Simulation summary

| Crystal | Symmetry | System | Theory | Remark | Result | expt. |
|---|---|---|---|---|---|---|
| monoclinic Si4Ge2SnC | No. 8 | - | LDA | - | density of states N(E) averaged over approximately EF ± 0.4 eV 0.191 states/eV per atom | - |
| Sc2AuAl3 | R-3m | - | PBEsol | - | ΔEf -0.64 eV per atom | - |
| tetragonal Al5N4P | No. 119 | - | AM05 | - | density of states N(E) averaged over approximately EF ± 0.2 eV 0.072 states/eV per atom | - |
| TaNi5 | P-62m | -3% uniaxial strain along [0001] | MACE-MPA-0 (machine-learned potential) | - | strain energy Es 9.693 meV per atom; uniaxial normal stress (compression negative) -8.764 GPa | - |
| tetragonal Mn2ScSi2 | No. 139 | - | WC | - | density of states N(E) averaged over approximately EF ± 0.2 eV 0.570 states/eV per atom; spin polarisation in the vicinity of the Fermi level 12.84 %; highest spin moment of any atom 1.736 μ_B | - |
| rhombohedral WSn2MgO6 | No. 146 | - | HSE06 | doubtful | calculated bandgap 2.83 eV | - |
| SnBi2Te4 | R-3m | - | r2SCAN+rVV10 | - | ΔEf -0.27 eV per atom | formation enthalpy -170.5 kJ/mol (298 K, EMF) |
| tetragonal AuSrO2 | No. 123 | - | PBEsol | - | density of states N(E) averaged over approximately EF ± 0.2 eV 0.118 states/eV per atom; polycrystalline shear modulus in the Voigt-Reuss-Hill approximation 49.17 GPa; Hill-averaged Young's modulus 128.7 GPa; elastic tensor component C11 301.1 GPa; elastic tensor component C12 139.7 GPa; elastic tensor component C13 32.38 GPa | - |
| trigonal PtSSe | No. 156 | pressure: 6 GPa | HSE06+D3(BJ) | - | calculated bandgap 0.00 eV | - |
| tetragonal NaK3S2 | No. 115 | - | PBEsol | - | bulk modulus K 22 GPa | - |
| rhombohedral ZrSeH2 | No. 160 | - | TASK | doubtful | average electron effective mass 0.50 m₀ | - |
| trigonal InCu2LaO4 | No. 164 | under biaxial strain of -3% in the (0001) plane | PBEsol | - | strain energy Es 13.79 meV per atom; average in-plane stress (tensile positive) -4.755 GPa | - |
| cubic ZnTi6Si | No. 200 | - | HSE06 | - | cell volume per atom 15.8 Å3/atom | - |
| Ti2AgPdGa2 | P-6m2 | - | PBEsol | - | cell volume per atom 15.3 Å3/atom | - |
| tetragonal Sn2AgMgSr | No. 119 | - | PBEsol+D3(BJ) | - | cell volume per atom 24.5 Å3/atom | - |
| Zr2InN | P63/mmc | - | PBEsol | - | density of states N(E) averaged over approximately EF ± 0.2 eV 0.407 states/eV per atom | - |
| tetragonal Ir2Zr2Ca | No. 139 | under biaxial strain of -3% in the (001) plane | PET-OMAD-S (machine-learned potential) | - | cell volume per atom 21.2 Å3/atom | - |
| NbNi4 | I4/m | - | r2SCAN | - | theoretical density 9.259 g/cm³; average nearest-neighbor distance 2.497 Å; lattice parameter a 5.751 Å; cell length c 3.553 Å; mean distance d_avg of the 12 nearest atoms from the Ni site 2.549 Å | - |
| orthorhombic InYSe2 | No. 38 | - | PBEsol | - | ΔEf -1.24 eV per atom | - |
| orthorhombic CdBa2S3 | No. 71 | - | MACE-MPA-0 (machine-learned potential) | - | lowest zone-center optical phonon frequency (negative if imaginary) -96.50 cm-1 | - |
| Ge4S3Se3Te2 | P3m1 | - | HSE06 | - | density of states N(E) averaged over approximately EF ± 0.4 eV 0.324 states/eV per atom | - |
| cubic GaAgFr2F6 | No. 225 | under biaxial strain of +0.75% in the (111) plane | HSE03 | without LO-TO splitting | highest-frequency Γ mode without LO–TO splitting 494 cm-1 | - |
| orthorhombic Cu2NiSc3 | No. 65 | pressure: 8 GPa | HSE06 | - | cell volume per atom 15.6 Å3/atom | - |
| NiIn2S4 | C2/m | - | PBEsol+DMFT | - | highest long-lived on-site d-electron moment in the paramagnetic (PM) phase 1.802 μ_B; maximum equal-time d-shell moment 1.868 μ_B | - |
| orthorhombic Al5N2P2As | No. 44 | - | PBEsol | - | cell volume per atom 16.0 Å3/atom | - |
| tetragonal Ga2In2Y | No. 139 | - | HSE06 | - | cell volume per atom 24.0 Å3/atom | - |
| rhombohedral Zn2HgCd2S5 | No. 160 | - | GAM | - | cell volume per atom 24.6 Å3/atom | - |
| 2H-niobium(IV) sulfide | No. 194 | +3% [11-20] uniaxial strain | LDA | - | lowest zone-center optical phonon frequency (negative if imaginary) 42.29 cm-1 | - |
| rhombohedral Zn3HgSe4 | No. 160 | - | HSE06 | - | calculated bandgap 1.15 eV | - |
| tetragonal potassium azide | - | -3% strain along [100], no Poisson relaxation | LDA | - | strain energy Es 2.876 meV per atom; uniaxial normal stress (compression negative) -2.135 GPa | - |
| orthorhombic BiSbO3 | No. 33 | +3% [100] uniaxial strain | SevenNet-0 (machine-learned potential) | - | cell volume per atom 18.7 Å3/atom | - |
| tetragonal scandium disilicide | No. 141 | - | PBEsol | - | cell volume per atom 16.9 Å3/atom | ScSi2 (P6/mmm): volume 14.97 Å³/atom (diffraction) |